{"formula": "SnCu3", "sg": "I4/mmm", "lab value": "SnCu3 (Cmcm): volume = 14.29 Å³/atom (293 K, diffraction)", "xc": "r²SCAN+rVV10", "average volume per atom [A^3/atom]": 13.8}